- Ga4Co4Fe4NbTa3 (P-43m, No. 215), biaxially strained by +1.5% in the (111) plane: PET-OMat-S (machine-learned potential) strain energy 6.885 meV atom⁻¹, ⟨σ∥⟩ (tension positive) 5.523 GPa
- ScGeSbTe4 (R3m, No. 160): SCAN (remark: doubtful: it includes the strain energy of another functional's geometry) ΔEf -0.5 eV per atom
- beta-CuCNS (R3m, No. 160): hybrid DFT (HSE06) a-axis lattice constant 3.899 Å, lattice parameter c 16.43 Å, crystallographic density Dx 2.802 g/cm^3, average nearest-neighbor distance ⟨dNN⟩ 1.479 Å, shortest S nearest-neighbour distance 1.657 Å, longest S–X distance (X = first-shell neighbor) 1.657 Å; vs experiment: a = 3.857, c = 16.449 Å (3-layer polytype, powder X-ray diffraction); CuCNS (phase not stated): density = 2.84 g/cm³
- TiAl2MnO6 (R3, No. 146), biaxially strained by +0.5% in the (0001) plane: SevenNet-l3i5 (machine-learned potential) (remark: not the ground state) strain energy 0.650 meV atom⁻¹, ⟨σ∥⟩ (tension positive) 2.104 GPa
- GeS2 (P3121, No. 152): DFT (PBEsol) electron effective mass 0.52 m0
- antiperovskite InLa3N, biaxially strained by +3% in the (001) plane: DFT (PBEsol) volume per atom 27 Å3/atom; vs experiment: unstrained InLa3N (Pm-3m): volume = 26.96 Å³/atom (diffraction)
- Cd2STe (R3m), R3m order with 12% unlike pairs: BEEF-vdW ΔE relative to the R3m ordered structure (25% unlike pairs) -1.667 meV atom⁻¹
- PtTiSi2 (Pmmm, No. 47): PET-MAD-S 1.6 (machine-learned potential) (remark: doubtful: it relaxed to a cell whose proportions differ from the given one's by over 8%) elastic stiffness constant C44 57.09 GPa, Poisson's ratio νH in the Hill approximation 0.357, polycrystalline longitudinal sound velocity 5.174 km/s, transverse acoustic velocity vT in polycrystalline form 2.440 km/s, Debye temperature (elastic) 339.2 K
- MgTe (P-3m1, No. 164): rev-vdW-DF2 crystallographic density Dx 3.806 g/cm^3, average nearest-neighbor distance ⟨dNN⟩ 2.798 Å, a-axis lattice constant 4.667 Å, mean distance between the magnesium site and the 7 closest atoms 3.095 Å; vs experiment: MgTe (wurtzite, P63mc): density = 3.86 g/cm³ (calculated (X-ray) density)
- Zr2V4TaMoGe4 (I4mm), on the lattice of Zr2Ti4TaMoGe4: optB88-vdW DOS within ~0.4 eV of EF 0.599 states/eV per atom
- AlB3P3As (Cm, No. 8): PET-OMat-S (machine-learned potential) compression modulus 118 GPa
- NiK2Cl5 (I4mm, No. 107), constrained to the Rb2NiCl5 lattice: DFT (r2SCAN) total magnetic moment per atom 0.1 μB/atom
- Pd2ZrBaSb2 (P-3m1, No. 164): MACE-MPA-0 (machine-learned potential) ΔEf -0.9 eV per atom
- Nb2Na2Se3O (P3m1, No. 156): DFT (PBEsol) (remark: doubtful) average electronic part of the relative permittivity 11.56, orientationally averaged refractive index in the long-wavelength limit 3.400
- Co2ZrEr (Fm-3m, No. 225): r2SCAN-L total magnetic moment per atom 1.0 μB/atom
- Ca2ScBiSn2O9 (Cmmm): DFT (r2SCAN) ΔEf -2.3 eV per atom